Simulation summary

## LiHNb2O6 [R3], at 6 GPa
WC results
directionally averaged hole effective mass (harmonic mean): 1.601 m₀

## Rb₃TiF₇ [P4/mbm, no. 127], lattice fixed to that of Cs₃TiF₇
DFT (PBE) results
average nearest-neighbor distance: 2.320 Å
average distance from the Rb site to its first coordination shell: 3.203 Å

## silver tantalate [Pm3̄m, no. 221], -3% (001) biaxial strain, out-of-plane dimension fixed
DFT (PBEsol) results
average nearest-neighbor distance: 2.089 Å
minimum first-shell coordination distance d_min of Ag: 2.713 Å
maximum distance from Ag to its first-shell neighbors: 2.755 Å

## BiScN2 [C2/m]
DFT (PBE) results
calculated band gap: 0.42 eV

## Fe₃AsO₇ [R3m, no. 160]
r2SCAN meta-GGA results
maximum spin magnetic moment on a single atom: 4.040 Bohr magnetons

## zinc-blende ZnS [F4̄3m, no. 216], +1% (111) biaxial strain, out-of-plane dimension fixed
DFT-LDA results
calculated band gap: 1.93 eV
observed: unstrained ZnS (sphalerite, F-43m): band gap 3.6 eV (at Γ)

## wurtzite InN [P63mc], -1.2% biaxial strain in the (11-20) plane
DFT (PBEsol) results
strain energy: 3.117 meV atom⁻¹
average in-plane normal stress (+ tensile, − compressive): -2.560 GPa

## Al₃PAs₂ [Cmc2₁, no. 36], under uniaxial strain of +1.5% in the [010] direction
DFT (PBEsol) results
directionally averaged hole effective mass (harmonic mean): 0.336 m₀
strain energy: 1.700 meV atom⁻¹
tension-positive uniaxial stress: 1.659 GPa

## KNbO₂S [P4mm, no. 99], +4.5% (001) biaxial strain, out-of-plane dimension fixed
DFT (PBE) results
calculated smallest direct gap: 1.917 eV

## Heusler TaRu₂Al
DFT-LDA results
remark: without LO-TO splitting
highest-frequency Γ mode without LO–TO splitting: 310 1/cm

## NaPt₂S₃ [R3̄m, no. 166]
DFT (PBEsol) results
remark: doubtful
average high-frequency dielectric constant: 9.789
direction-averaged n(0): 3.129

## Co [Fm-3m], spins alternating (111) planes
DFT (PBEsol) results
density of states within about 0.4 eV of the Fermi energy: 2.166 states/eV per atom
maximum spin magnetic moment on a single atom: 0.000 Bohr magnetons
relative energy (reference: run with ferromagnetic initial moments): 130.2 meV per Co atom
observed: Co (cubic close-packed (fcc), nanocrystalline, Fm-3m): ordered moment 1.8 μB (film, 21.6 nm, for Co, 300 K, SQUID magnetometry)

## WMoO₆, two-dimensional (2D) nanosheet
HSE06@PBE results
remark: doubtful
IP: 9.27 eV

## SiO2 [P6422], +4.5% biaxial strain in the (0001) plane, other dimensions held
DFT (PBEsol) results
conduction-band effective mass: 0.50 m₀
observed: SiO2 (amorphous): electron mass 0.5 m_e (film, tunnelling effective mass, thermally grown thin oxide, Fowler-Nordheim tunnelling)

## rutile tin dioxide, ε_biax = -1% in the (110) plane
rigid-ion Morse (force field) results
remark: without LO-TO splitting
highest-frequency Γ mode without LO–TO splitting: 877 1/cm
observed: unstrained SnO2 (rutile, P42/mnm): highest zone-centre phonon 779.5 cm⁻¹ (powder, 80 K, Raman spectroscopy)

## CaZn₂P₂ [P3̄m1, no. 164], +3% (101̄0) biaxial strain, out-of-plane dimension fixed
DFT (PBEsol) results
strain energy: 16.47 meV atom⁻¹
average in-plane normal stress (+ tensile, − compressive): 4.726 GPa

## GaAlO3 [R3c], -1.6% biaxial strain in the (0001) plane
DFT (PBE) results
lattice strain perpendicular to the (0001) planes: 0.959 %

## Ge₄S₇Se [R3m, no. 160]
DFT (PBEsol) results
E_form: -0.24 eV atom⁻¹

## cubic cesium lead iodide
AM05 results
remark: doubtful: it includes the strain energy of another functional's geometry
E_form: -1.07 eV atom⁻¹
observed: CsPbI3 (Pnma): formation enthalpy -538.9 kJ/mol (solution calorimetry in DMSO)

## Ca₆GaN₅ [P6₃/mcm, no. 193], lattice fixed to that of Sr₆GaN₅
PBEsol+D3 results
conduction-band effective mass: 0.30 m₀

## Pb₂HfTiO₆ [Pmm2, no. 25]
PW91 results
remark: doubtful: it includes the strain energy of another functional's geometry
E_form: -2.44 eV atom⁻¹

## delta′-dititanium nitride, ε_biax = +0.75% in the (001) plane
DFT (PBEsol) results
lattice strain perpendicular to the (001) planes: -0.435 %

## Ta2NbP3 [P-62c]
PET-OMat-S (machine-learned potential) results
V/N: 18.0 Å³ per atom

## Ba2BiIrO6 [Fm-3m]
DFT (PBE) results
V/N: 16.0 Å³ per atom

## Mg₂TiSiO₆ [R3, no. 146], under uniaxial strain of +2% in the [0001] direction
PBE0 results
remark: doubtful: it includes the strain energy of another functional's geometry
strain energy: 6.844 meV atom⁻¹

## Li₈WO₆ [R3̄, no. 148], +3% (0001) biaxial strain, out-of-plane dimension fixed
DFT (PBEsol) results
remark: doubtful
density of states within about 0.4 eV of the Fermi energy: 0.460 states/eV per atom

## CuTlO₂ [P6₃/mmc, no. 194]
DFT (PBE) results
remark: doubtful
density of states within about 0.2 eV of the Fermi energy: 0.331 states/eV per atom

## ZnSn2O3, sheet
HSE06 hybrid DFT results
IP: 5.49 eV

## Ta₃VO₁₀ [Pm, no. 6]
DFT-LDA results
calculated smallest direct gap: 1.668 eV

## Cs₄ZrSnI₁₂ [R3̄m, no. 166], +2.25% (112̄0) biaxial strain, out-of-plane dimension fixed
DFT (PBE) results
average nearest-neighbor distance: 3.204 Å
minimum first-shell coordination distance d_min of Sn: 2.913 Å
maximum distance from Sn to its first-shell neighbors: 2.919 Å

## B₈N₇P [Pm, no. 6], under uniaxial strain of +1.6% in the [010] direction
DFT (PBEsol) results
maximum distance from P to its first-shell neighbors: 1.844 Å
⟨ε⊥⟩: -0.196 %

## Sc₅AlN₆ [C2/m, no. 12], ε_biax = -2% in the (001) plane
DFT (PBE) results
maximum distance from N to its first-shell neighbors: 2.277 Å
lattice strain perpendicular to the (001) planes: 0.928 %